Computed values

Formula  Symmetry  System  lab value  Theory  Result
Sn<sub>4</sub>Si<sub>3</sub>C  P3m1, no. 156  (0001) biaxial strain, ε = +2.25%  -  r²SCAN  a-axis lattice constant 4.170 Å; c lattice constant 13.44 Å; theoretical density 4.686 g/cm3; average distance from each atom to its closest neighbor 2.418 Å; min. C–1NN distance 2.220 Å; maximum first-shell C–neighbour separation r<sub>max</sub> 2.480 Å
ZnHf<sub>2</sub>N  R-3m, no. 166  (0001) biaxial strain, ε = -2.4%  -  r²SCAN  a-axis lattice constant 3.137 Å; c lattice constant 21.05 Å; theoretical density 12.11 g/cm3; average distance from each atom to its closest neighbor 2.383 Å; min. N–1NN distance 2.222 Å; maximum first-shell N–neighbour separation r<sub>max</sub> 2.222 Å
WBi<sub>6</sub>O<sub>12</sub>  R-3, no. 148  -  -  r²SCAN  a-axis lattice constant 10.45 Å; c lattice constant 9.353 Å; theoretical density 9.185 g/cm3; average distance from each atom to its closest neighbor 2.074 Å; min. Bi–1NN distance 2.159 Å; maximum first-shell Bi–neighbour separation r<sub>max</sub> 2.935 Å
AlLa<sub>2</sub>Si  Amm2, no. 38  -  -  r²SCAN  a-axis lattice constant 4.137 Å; unit-cell edge length b 4.607 Å; c lattice constant 11.60 Å; theoretical density 4.998 g/cm3; average distance from each atom to its closest neighbor 2.896 Å
Zn<sub>3</sub>Hg<sub>3</sub>Se<sub>4</sub>Te<sub>2</sub>  Cm, no. 8  at 2 GPa  -  r²SCAN  a-axis lattice constant 15.65 Å; unit-cell edge length b 4.237 Å; c lattice constant 10.14 Å; theoretical density 7.023 g/cm3; average distance from each atom to its closest neighbor 2.520 Å; min. Zn–1NN distance 2.424 Å
CoBa<sub>3</sub>N<sub>2</sub>O  P4/mmm, no. 123  -  -  r²SCAN  a-axis lattice constant 4.061 Å; c lattice constant 9.241 Å; theoretical density 5.609 g/cm3; average distance from each atom to its closest neighbor 2.311 Å
Pt<sub>4</sub>Co  I4/m, no. 87  -  -  r²SCAN  a-axis lattice constant 6.136 Å; c lattice constant 3.897 Å; theoretical density 19.00 g/cm3; average distance from each atom to its closest neighbor 2.718 Å; average distance d<sub>avg</sub> from Co to the 12 nearest atoms 2.741 Å
Zr2Ge2TeSe  P4mm  -  -  r²SCAN  a-axis lattice constant 3.724 Å; c lattice constant 9.243 Å; theoretical density 6.923 g/cm3; average distance from each atom to its closest neighbor 2.780 Å; average distance d<sub>avg</sub> from Ge to the 8 nearest atoms 2.747 Å
PdSeO<sub>3</sub>  P2<sub>1</sub>/m, no. 11  (001) biaxial strain, ε = -2.4%  PdSeO3 (P21/m): a = 3.888, b = 6.417, c = 6.105 Å (single crystal, 193 K, single-crystal X-ray diffraction, on the paper's own axes)  r2SCAN+rVV10  a-axis lattice constant 3.783 Å; unit-cell edge length b 6.213 Å; c lattice constant 6.350 Å; theoretical density 5.259 g/cm3; average distance from each atom to its closest neighbor 1.781 Å; min. Pd–1NN distance 2.007 Å
1T-PdSe<sub>2</sub>  -  -  PdSe2 (distorted pyrite-type orthorhombic, Pbca): density 6.77 g/cm³  r2SCAN+D3(BJ)  a-axis lattice constant 3.749 Å; c lattice constant 4.864 Å; theoretical density 7.415 g/cm3; average distance from each atom to its closest neighbor 2.521 Å; average distance d<sub>avg</sub> from Se to the 3 nearest atoms 2.521 Å
WMo2Al  Ama2  -  -  r²SCAN  a-axis lattice constant 4.932 Å; unit-cell edge length b 7.023 Å; c lattice constant 7.023 Å; theoretical density 11.00 g/cm3; average distance from each atom to its closest neighbor 2.546 Å
GaTaSeCl<sub>4</sub>  C2, no. 5  uniaxial strain ∥ [100]: -3%  -  r2SCAN+rVV10  a-axis lattice constant 10.65 Å; unit-cell edge length b 5.706 Å; c lattice constant 6.515 Å; theoretical density 4.306 g/cm3; average distance from each atom to its closest neighbor 2.413 Å; min. Cl–1NN distance 2.353 Å
stannite SnCdAg<sub>2</sub>Se<sub>4</sub>  -  -  SnCdAg2Se4 (orthorhombic, Cmc21): density 5.821 g/cm³ (X-ray density)  r²SCAN  a-axis lattice constant 6.008 Å; c lattice constant 12.43 Å; theoretical density 5.647 g/cm3; average distance from each atom to its closest neighbor 2.598 Å; min. Cd–1NN distance 2.679 Å; maximum first-shell Cd–neighbour separation r<sub>max</sub> 2.679 Å
Ga<sub>2</sub>AlPAs<sub>2</sub>  I-4m2, no. 119  -  -  r²SCAN  a-axis lattice constant 3.958 Å; c lattice constant 16.81 Å; theoretical density 4.380 g/cm3; average distance from each atom to its closest neighbor 2.414 Å
AgTa<sub>2</sub>Cl<sub>12</sub>  P-1, no. 2  -  -  r2SCAN+D3(BJ)  a-axis lattice constant 6.240 Å; unit-cell edge length b 6.553 Å; c lattice constant 10.73 Å; theoretical density 3.916 g/cm3; average distance from each atom to its closest neighbor 2.361 Å; average distance d<sub>avg</sub> from Ta to the 6 nearest atoms 2.366 Å
Ag<sub>6</sub>AsPS<sub>8</sub>  Pm, no. 6  -  -  HSE  a-axis lattice constant 6.628 Å; unit-cell edge length b 7.839 Å; c lattice constant 6.935 Å; theoretical density 4.653 g/cm3; average distance from each atom to its closest neighbor 2.280 Å; lattice angle β of the conventional cell 90.08 degrees